DFT results

| formula | symmetry | method | remark | result | observed |
|---|---|---|---|---|---|
| Ni3CuO4 | Cmmm | DFT-r2SCAN | the magnetic order is undecided | largest local moment 1.57 Bohr magnetons; net magnetization 0.00 T; energy by which FM order is favored over the best competing order -78 meV per magnetic atom | - |
| TlYb2 | P6_3/mmc | DFT-r2SCAN | the magnetic order is undecided | largest local moment 0.12 Bohr magnetons; net magnetization 0.04 T; magnitude of the spin polarisation P at the Fermi energy 18 %; energy by which FM order is favored over the best competing order 0.2 meV per magnetic atom | - |
| Y2H3O | P-4m2 | DFT-r2SCAN | - | largest local moment 0.03 Bohr magnetons; net magnetization 0.05 T; magnitude of the spin polarisation P at the Fermi energy 6 % | - |
| Mg2Sc | Fd-3m | DFT-r2SCAN | the magnetic order is undecided | largest local moment 0.32 Bohr magnetons; net magnetization 0.08 T; magnitude of the spin polarisation P at the Fermi energy 39 %; energy by which FM order is favored over the best competing order 2.3 meV per magnetic atom | - |
| rock-salt MnO | Fm-3m | DFT-r2SCAN | - | largest local moment 4.17 Bohr magnetons; net magnetization 0.00 T; energy by which FM order is favored over the best competing order -116 meV per magnetic atom | ordered moment = 4.7 μB (rock-salt, for Mn) |
| Sc2CN | R-3m | DFT-r2SCAN | the magnetic order is undecided | largest local moment 0.23 Bohr magnetons; net magnetization 0.08 T; magnitude of the spin polarisation P at the Fermi energy 0.0 %; energy by which FM order is favored over the best competing order 2 meV per magnetic atom | - |
| VMoPt | P4/mmm | DFT-r2SCAN | - | largest local moment 1.85 Bohr magnetons; net magnetization 0.39 T; magnitude of the spin polarisation P at the Fermi energy 25 %; energy by which FM order is favored over the best competing order 11 meV per magnetic atom | - |
| Y2Ga3 | Cmcm | DFT-r2SCAN | - | largest local moment 0.10 Bohr magnetons; net magnetization 0.03 T; magnitude of the spin polarisation P at the Fermi energy 11 %; energy by which FM order is favored over the best competing order 9 meV per magnetic atom | - |
| Ru3WV4 | Im-3m | r²SCAN+rVV10 | - | largest local moment 0.42 Bohr magnetons; net magnetization 0.14 T; magnitude of the spin polarisation P at the Fermi energy 60 %; energy by which FM order is favored over the best competing order 3 meV per magnetic atom | - |
| MnNa2TeO6 | R3 | r²SCAN+U | the magnetic order is undecided | largest local moment 2.64 Bohr magnetons; net magnetization 0.29 T; energy by which FM order is favored over the best competing order 0.0 meV per magnetic atom | - |
| L21 AlTaCo2 | - | DFT-r2SCAN | - | largest local moment 1.18 Bohr magnetons; net magnetization 0.45 T; magnitude of the spin polarisation P at the Fermi energy 100 %; energy by which FM order is favored over the best competing order 131 meV per magnetic atom | ordered moment = 0.75 μB (for Co), saturation moment per atom = 0.375 μB |
| PbMnTeI2 | P3m1 | r²SCAN+rVV10 | - | largest local moment 4.53 Bohr magnetons; net magnetization 0.00 T; energy by which FM order is favored over the best competing order -1 meV per magnetic atom | - |
| Li2SrHg | Fm-3m | DFT-r2SCAN | - | largest local moment 0.09 Bohr magnetons; net magnetization 0.09 T; magnitude of the spin polarisation P at the Fermi energy 18 % | - |
| Rh2H | P-4m2 | DFT-r2SCAN | - | largest local moment 0.73 Bohr magnetons; net magnetization 0.69 T; magnitude of the spin polarisation P at the Fermi energy 19 %; energy by which FM order is favored over the best competing order 23 meV per magnetic atom | - |
| FeN4 | P4/mmm | DFT-r2SCAN | - | largest local moment 0.47 Bohr magnetons; net magnetization 0.00 T; magnitude of the spin polarisation P at the Fermi energy 0.0 %; energy by which FM order is favored over the best competing order -21 meV per magnetic atom | - |
| Ta2HS4 | P-6m2 | r²SCAN+rVV10 | the magnetic order is undecided | largest local moment 0.31 Bohr magnetons; net magnetization 0.07 T; magnitude of the spin polarisation P at the Fermi energy 58 %; energy by which FM order is favored over the best competing order 0.0 meV per magnetic atom | - |